DFT results

| formula | space group | case | theory | average volume per atom [Å³ per atom] | measured |
|---|---|---|---|---|---|
| LaAt3 | Cmcm | - | HSE06+D3(BJ) | 39.3 | - |
| L12 TiPt3 | Pm-3m | - | r²SCAN-L | 15.4 | volume 14.80 Å³/atom (diffraction) |
| trigonal Fe2PdAl3 | P-3m1 | - | MS-B86bl | 12.4 | - |
| Ge5Si2C | Cmm2 | at 4 GPa | GGA-PBEsol | 18.0 | - |
| monoclinic GaAl5P5As | Cm | -1% biaxial strain in the (001) plane | r2SCAN meta-GGA | 20.6 | - |
| L12 TiPd3 | Pm-3m | - | HISS | 14.6 | volume 13.94 Å³/atom (diffraction) |
| wurtzite beryllium sulfide | - | at 3 GPa | GGA-PBEsol | 13.8 | - |
| tetragonal AgCuCdSnSe4 | I-4 | - | GGA-PBEsol | 25.5 | - |
| Ga2TeSe | R-3m | - | BEEF-vdW | 24.4 | - |
| cubic Mg2ScAg | F-43m | - | r2SCAN meta-GGA | 20.1 | - |
| orthorhombic SiSn | Pmna | - | r²SCAN+rVV10 | 26.3 | - |
| monoclinic TlHfS2Cl | P21/m | -3% uniaxial strain along [010] | PET-OMAD-S (machine-learned potential) | 25.1 | - |
| orthorhombic NbRu7 | Fmm2 | - | r2SCAN meta-GGA | 14.0 | - |
| tetragonal Zr2Cu3 | P4/nmm | - | GGA-PBEsol | 15.7 | - |
| LuInO2F2 | Pc | - | r2SCAN meta-GGA | 13.0 | - |
| trigonal Co2Al2Ge | P-3m1 | - | r2SCAN meta-GGA | 13.2 | - |
| tetragonal InGaB2N4 | I-42m | - | GGA-PBEsol | 9.1 | - |
| rhombohedral Y2Rh3Cu | R-3m | - | GGA-PBEsol | 16.8 | - |
| FeB | Cmcm | +2.4% biaxial strain in the (001) plane | r2SCAN meta-GGA | 8.3 | unstrained FeB (Pnma): volume 8.23 Å³/atom (300 K, diffraction) |
| tetragonal CoPt8 | I4/mmm | at 15 GPa | GGA-PBEsol | 13.9 | - |
| SiGeO4 | Cc | +1.6% biaxial strain in the (001) plane | GGA-PBEsol | 16.1 | - |
| V2AlC MAX phase | P63/mmc | -0.5% biaxial strain in the (10-10) plane | vdW-DF-cx | 11.7 | - |
| cubic Rb2PbCl6 (rubidium hexachloroplumbate) | Fm-3m | - | PET-MAD-S 1.6 (machine-learned potential) | 30.2 | volume 29.63 Å³/atom (diffraction) |
| hexagonal HfTe | P-6m2 | at 8 GPa | LAK | 22.5 | - |